monoclinic PdNi$_{3}$Si$_{4}$ (Pm, no. 6) (+2% uniaxial strain along [001]) was studied in DFT-PBEsol, where its V/N equals 12.6 Å³/atom. Within DFT-PBEsol, K3W4O12 (Im-3m) (at 16 GPa) is found to have a V/N of 11.6 Å³/atom. Within DFT-PBEsol, rhombohedral PbZn$_{4}$S$_{5}$ (R3m, no. 160) is found to have a V/N of 21.5 Å³/atom. zinc-blende mercury selenide (+2.4% biaxial strain in the (111) plane) was studied in DFT-r2SCAN, where its V/N equals 30.3 Å³/atom. In the lab, unstrained HgSe (F-43m) shows a volume of 27.98 Å³/atom (diffraction). Within EAM (force field), rhombohedral AgCuAl$_{2}$ (R3m, no. 160) (+1% biaxial strain in the (11-20) plane) is found to have a V/N of 15.8 Å³/atom. trigonal Al$_{3}$P$_{2}$As (P3m1, no. 156) (+2.4% biaxial strain in the (0001) plane) was studied in DFT (LDA), where its V/N equals 21.6 Å³/atom. Al2YLuO6 (P4/mmm, no. 123) (P = 6 GPa) was studied in LAK, where its V/N equals 9.8 Å³/atom. Within r²SCAN+D3(BJ), ZnC2S4 (P21/c) (-0.5% uniaxial strain along [001]) is found to have a V/N of 18.4 Å³/atom. LaCuOS (P4/nmm) was studied in MACE-MPA-0 (machine-learned potential), where its V/N equals 17.1 Å³/atom. In experiments on it, the volume is 17.00 Å³/atom (diffraction). Within WC, Ru2WVO8 (Cmmm) is found to have a V/N of 10.4 Å³/atom. Within PW91, hexagonal LiBaP (P$\bar{6}$m2, no. 187) is found to have a V/N of 25.4 Å³/atom. tetragonal Ag$_{2}$SrTa$_{2}$Te$_{7}$ (I4/mmm, no. 139) was studied in DFT-PBEsol, where its V/N equals 29.3 Å³/atom. Within MACE-MPA-0 (machine-learned potential), tetragonal WSiC$_{2}$ (I$\bar{4}$2d, no. 122) (+1% biaxial strain in the (001) plane) is found to have a V/N of 11.7 Å³/atom. Within DFT-r2SCAN, stishovite (silica) (P4$_{2}$/mnm, no. 136) (+2.4% uniaxial strain along [110]) is found to have a V/N of 7.9 Å³/atom. In experiments on unstrained SiO2 (P42/mnm), the volume is 7.75 Å³/atom (diffraction). Within DFT-PBEsol, Hf2Zr2TiN5 (Immm) (-3% biaxial strain in the (010) plane) is found to have a V/N of 10.7 Å³/atom. Within DFT-PBE, Heusler LuAu$_{2}$In is found to have a V/N of 20.8 Å³/atom. When it is measured, the volume is 19.84 Å³/atom (diffraction). Within DFT-PBEsol, FeSi-type ruthenium monosilicide (P2$_{1}$3, no. 198) (-1.5% uniaxial strain along [111]) is found to have a V/N of 12.8 Å³/atom. orthorhombic AuGa (Pnma, no. 62) was studied in PET-MAD-S 1.6 (machine-learned potential), where its V/N equals 17.8 Å³/atom. When it is measured, the volume is 17.14 Å³/atom (diffraction). Within PET-OMat-S (machine-learned potential), LiPbTiH6 (F-43m) is found to have a V/N of 11.7 Å³/atom. tetragonal zircon BiVO4 (I41/amd) (-2.4% uniaxial strain along [110]) was studied in DFT-PBE, where its V/N equals 14.7 Å³/atom. When unstrained BiVO4 (I41/amd) is measured, the volume is 14.63 Å³/atom (diffraction). Within DFT-PBEsol, C15 ScAl2 (Fd-3m) (at 3 GPa) is found to have a V/N of 17.3 Å³/atom. cubic GaAl$_{3}$N$_{4}$ (P$\bar{4}$3m, no. 215) (+2% biaxial strain in the (001) plane) was studied in PET-OMAD-S (machine-learned potential), where its V/N equals 10.9 Å³/atom. perovskite BaZrS3 (Pnma) was studied in PET-OMAD-S (machine-learned potential), where its V/N equals 23.7 Å³/atom. Within DFT-PBEsol, orthorhombic niobium pentoxide (Nb$_{2}$O$_{5}$) (Pmm2, no. 25) is found to have a V/N of 12.3 Å³/atom. Measurements on Nb2O5 (C2/c) find a volume of 11.91 Å³/atom (diffraction). rhombohedral Cs$_{4}$HfZrI$_{12}$ (R$\bar{3}$m, no. 166) (-2% biaxial strain in the (10-10) plane) was studied in PET-OMat-S (machine-learned potential), where its V/N equals 47.0 Å³/atom. Within PET-OMAD-S (machine-learned potential), rhombohedral KCu$_{4}$As$_{2}$ (R$\bar{3}$m, no. 166) (+3% biaxial strain in the (0001) plane) is found to have a V/N of 18.3 Å³/atom. trigonal SnSi$_{5}$Ge$_{6}$ (P3m1, no. 156) was studied in DFT-r2SCAN, where its V/N equals 22.4 Å³/atom. Within rev-vdW-DF2, Ti4S3Se5 (P3m1) is found to have a V/N of 20.5 Å³/atom. hexagonal MoSSe (P$\bar{6}$m2, no. 187) was studied in GFN1-xTB (tight binding) (remark: doubtful: it relaxed to a cell whose proportions differ from the given one's by over 8%), where its V/N equals 19.1 Å³/atom. orthorhombic SnGeSi$_{2}$O$_{8}$ (Pmmm, no. 47) (+1% biaxial strain in the (001) plane) was studied in PET-MAD-S 1.6 (machine-learned potential), where its V/N equals 9.5 Å³/atom. AgCuIn2Se2S2 (P-4) (-1.6% biaxial strain in the (100) plane) was studied in DFT-PBE, where its V/N equals 24.9 Å³/atom. Within r²SCAN+D3(BJ), monoclinic Sr$_{2}$ScTaO$_{6}$ (C2/c, no. 15) (+1.5% biaxial strain in the (001) plane) is found to have a V/N of 13.2 Å³/atom.